First-principles data

AlBa$_2$ (space group C2/m); DFT (r2SCAN); cell volume per atom 49.5 Å^3/atom
Cl$_6$InNiRb (space group P312); DFT (PBEsol); cell volume per atom 28.4 Å^3/atom
TiAlN2 (space group P3m1); DFT (r2SCAN); cell volume per atom 11.4 Å^3/atom
Ti2Pd3Au4 (space group C2/m); DFT (r2SCAN); cell volume per atom 16.0 Å^3/atom
Ba$_3$Sn$_2$Sr$_3$Te$_8$ (space group Pm); PET-OMAD-S (machine-learned potential); cell volume per atom 37.6 Å^3/atom
GeO$_{12}$Si$_3$Zn$_4$ (space group Cm); MACE-MPA-0 (machine-learned potential); cell volume per atom 14.5 Å^3/atom
ordered Ba$_{0.5}$Ca$_{0.5}$N$_2$ (space group C2); DFT (PBEsol); cell volume per atom 15.0 Å^3/atom
YScN2 (space group I41/amd); hybrid DFT (HSE06); cell volume per atom 13.0 Å^3/atom
Hg3Zn3Se2S2Te2 (space group Cm); DFT (PBEsol); cell volume per atom 26.2 Å^3/atom
B$_4$C$_4$Li$_3$Na (space group P$\bar{6}$m2); GAM; cell volume per atom 8.3 Å^3/atom
AlGdH$_6$ (space group R$\bar{3}$m); DFT (PBEsol); cell volume per atom 8.4 Å^3/atom
Au$_2$NpSi$_2$ (space group I4/mmm); MACE-MPA-0 (machine-learned potential); cell volume per atom 18.7 Å^3/atom [measured: volume 18.44 Å³/atom (diffraction)]
Bi$_2$Cd$_3$K$_2$Na$_2$Sb$_2$Zn (space group Cm); DFT (r2SCAN); cell volume per atom 30.5 Å^3/atom
Co$_3$Fe$_4$ (space group I4/mmm); DFT (r2SCAN); cell volume per atom 11.5 Å^3/atom
BeMgTe$_4$Zn$_2$ (space group Pm); DFT (r2SCAN); cell volume per atom 28.1 Å^3/atom
Ca4Ga2Al (space group R-3m); DFT (PBEsol); cell volume per atom 26.9 Å^3/atom
Ta2W3 (space group P4/mmm); DFT (r2SCAN); cell volume per atom 16.6 Å^3/atom
Au$_3$Cu$_4$Rh (space group C2/m); DFT (r2SCAN); cell volume per atom 14.0 Å^3/atom
AgFr$_4$Na$_3$S$_4$ (space group C2/m); DFT (r2SCAN); cell volume per atom 36.5 Å^3/atom
Fe$_{10}$GaSn$_5$ (space group Immm); DFT (PBEsol); cell volume per atom 13.9 Å^3/atom
Co$_4$Ir$_3$ (space group I4/mmm); PET-OMat-S (machine-learned potential); cell volume per atom 12.6 Å^3/atom
N$_4$OSTi$_4$ (space group Cm); SevenNet-0 (machine-learned potential); cell volume per atom 17.2 Å^3/atom
Al$_8$Si (space group I4/mmm); r²SCAN+rVV10; cell volume per atom 15.6 Å^3/atom
CuMg$_4$Ni (space group P4/mcc); MACE-MPA-0 (machine-learned potential); cell volume per atom 17.8 Å^3/atom